DFT (PBE) gives FeO (Fm-3m) (+2.25% shear strain between [110] and [001]) a mean distance to the nearest neighbour of 2.156 Å, a shortest distance from Fe to its first shell of neighbours of 2.156 Å and a longest distance from Fe to its first shell of neighbours of 2.156 Å.
In experiments on VPt3 (Pm-3m), the volume is 14.49 Å³/atom (diffraction). DFT (PBE) gives L12 VPt₃ a volume of 15.0 Å³/atom.
DFT (PBE) gives Ba₂AlNbO₆ (Fm-3m) a formation energy of -2.92 eV/atom.
PW91 gives Zr₃SnO₈ (R-3) an electron effective mass of 0.85 m_e.
GFN1-xTB (tight binding) gives a 2D sheet of WSe₂ a hole mass (harmonic mean over directions) of 0.809 m_e and a mean in-plane Young's modulus of the sheet of 106.7 N/m.
DFT (PBE) predicts that PdO₂ (I4₁/amd) ([001] axis strained by -1.5%, remaining dimensions unchanged) has a density of states within about 0.2 eV of the Fermi level of 0.589 states/eV per atom, an energy relative to the unstrained cell of 2.279 meV/atom and a uniaxial stress, positive in tension of -3.270 GPa.
rVV10 predicts that PbSiCSn (P3m1) has a volume of 21.6 Å³/atom.
DFT (PBEsol) predicts that beta-CoAl has a density of states within about 0.2 eV of the Fermi level of 0.402 states/eV per atom.
DFT (LDA) gives Pd₈In₂Se (P4/mmm) (+2.25% shear, axes [100] and [001]) a density of states within about 0.4 eV of the Fermi level of 0.358 states/eV per atom, an energy relative to the unstrained cell of 1.912 meV/atom and a shear stress of 1.753 GPa.
DFT (PBE) predicts that LiNbO₂S (Cc) (remark: doubtful: it includes the strain energy of another functional's geometry) has a formation energy of -1.91 eV/atom.
PBE+D3(BJ) predicts that NiSbTe₄ (P2/m) (under uniaxial strain of -0.8% in the [100] direction) has a longest distance from Ni to its first shell of neighbours of 2.637 Å.
DFT (LDA) gives Cd₆ZnS₇ (I-4m2) (-3% (110) biaxial strain) a hole mass (harmonic mean over directions) of 0.263 m_e, an energy relative to the unstrained cell of 8.292 meV/atom and a mean in-plane stress, positive in tension of -1.851 GPa.
SevenNet-0 (machine-learned potential) gives Y₃Ir₂Ga₂Sb₂ (C2/m) (remark: without LO-TO splitting) a highest zone-center phonon of 207 cm-1.
DFT (r2SCAN) gives In₂GaAlP₂As₂ (Pm) (Pm ordering, 46% unlike pairs) (remark: doubtful: it includes the strain energy of another functional's geometry) an energy relative to the Pm order with 62% unlike pairs of 20.82 meV/atom.
RPBE gives Ir2Ni2SiGe3 (Pm) (remark: doubtful: it includes the strain energy of another functional's geometry) a formation energy of -0.34 eV/atom.
DFT (PBE) gives HfZr₃O₈ (P1) (under uniaxial strain of -1.5% in the [001] direction) a volume of 11.8 Å³/atom.
DFT (PBEsol) predicts that CaCdGeP₂ (P6₃mc) (under uniaxial strain of +1% in the [11-20] direction) has a volume of 22.7 Å³/atom.
PET-MAD-S 1.6 (machine-learned potential) gives YAg₂InH₈ (I-4) a volume of 10.9 Å³/atom.
DFT (LDA) gives Sr₃Ti₂RuO₉ (P4/mmm) a density of states within about 0.4 eV of the Fermi level of 0.236 states/eV per atom and a largest spin moment on one atom of 0.001 μB.
GFN1-xTB (tight binding) gives SiGeC₂ (P-6m2) ((10-10) biaxial strain, ε_∥ = -2.25%, ε_⊥ = 0) (remark: without LO-TO splitting) a highest zone-center phonon of 943 cm-1.
r2SCAN+rVV10 predicts that SbTaCl₈ (P2) has a hole mass (harmonic mean over directions) of 1.822 m_e.
AM05 gives NiAl₂ (P-3m1) (+1% (0001) biaxial strain) a density of states within about 0.2 eV of the Fermi level of 0.427 states/eV per atom.
PET-OMat-S (machine-learned potential) gives Y2Au2MgSn (P3m1) a lowest optical phonon at the zone centre (negative if imaginary) of 55.77 cm⁻¹.
MACE-MPA-0 (machine-learned potential) gives Fe₃Co₂Pt (P4/mmm) (remark: without LO-TO splitting) a highest zone-center phonon of 254 cm-1.